Calculated properties

formula & space group & theory & modulus of elasticity in shear [GPa] & tensile modulus [GPa] & measured \\
\hline
RhCu8 & I4/mmm, #139 & DFT (r2SCAN) & 56 & 151 & - \\
Cr2IrAl2B2 & Cmmm & DFT (r2SCAN) & 175 & 425 & - \\
SeOF2 & Pca21 & r²SCAN+rVV10 & 7 & 19 & - \\
anti-K2NiF4-type Ca4As2O & - & DFT (r2SCAN) & 46 & 111 & - \\
K2Cu(CO3)2 & Fdd2, #43 & r²SCAN+U & 15 & 40 & - \\
kagome FeSn & P6/mmm & DFT (r2SCAN) & 53 & 134 & - \\
ordered In0.5Al0.5Sb & P-4m2, #115 & r²SCAN+rVV10 & 27 & 68 & - \\
Y2SiS & I41/amd, #141 & r²SCAN+rVV10 & 56 & 136 & - \\
ZrTiAl & P63/mmc, #194 & DFT (r2SCAN) & 68 & 170 & - \\
Rh4SiAs3 & Pm, #6 & DFT (r2SCAN) & 77 & 203 & - \\
cubic indium germanate & - & DFT (r2SCAN) & 98 & 257 & - \\
LiAl(PO4)(OH) & P-1 & DFT (r2SCAN) & 82 & 199 & - \\
Th3B2C3 & P2/m, #10 & DFT (r2SCAN) & 82 & 201 & - \\
Ca4PtO6 & R-3c, #167 & DFT (r2SCAN) & 56 & 146 & - \\
VO(OH)2 & C2/c & r²SCAN+U+rVV10 & 49 & 122 & - \\
Y3Ni6Zn5 & Immm, #71 & DFT (r2SCAN) & 40 & 107 & - \\
GeV4Te4S4 & F-43m, #216 & DFT (r2SCAN) & 29 & 69 & - \\
Ba5Ru2O10 & P63/mmc, #194 & DFT (r2SCAN) & 37 & 97 & - \\
Na2CuF4 & P21/c, #14 & r²SCAN+U & 28 & 71 & - \\
BaMn2O3 & Immm, #71 & DFT (r2SCAN) & 49 & 130 & - \\
eta-Mo4Co2C & - & DFT-PBEsol & 127 & 333 & - \\
chalcopyrite-type LiPN2 & - & DFT (r2SCAN) & 107 & 258 & - \\
α-tin monosulfide & Pnma, #62 & r²SCAN+rVV10 & 22 & 54 & shear modulus = 23.1 GPa (at room temperature, from the speeds of sound, on a sintered polycrystal), Young's modulus = 39.6 GPa (ultrasonic pulse echo) \\
MoGe & P213 & DFT (r2SCAN) & 116 & 292 & - \\
cubic perovskite strontium cobaltite & - & DFT (r2SCAN) & 74 & 192 & - \\
La3Ni4As4 & Immm, #71 & r²SCAN+rVV10 & 57 & 147 & - \\
CuGa3P2Se2 & P-4m2, #115 & DFT (r2SCAN) & 42 & 108 & - \\
La5Sb4S & R-3m, #166 & DFT (r2SCAN) & 34 & 86 & - \\
Ti2TaSn & Cmcm & DFT (r2SCAN) & 64 & 168 & - \\
SrZnSnSe4 & Ama2, #40 & r²SCAN+rVV10 & 20 & 50 & - \\
trivanadium tetrasulfide & C2/m, #12 & r²SCAN+U & 60 & 145 & - \\
Ti3Al2O & P4132, #213 & DFT (r2SCAN) & 112 & 271 & - \\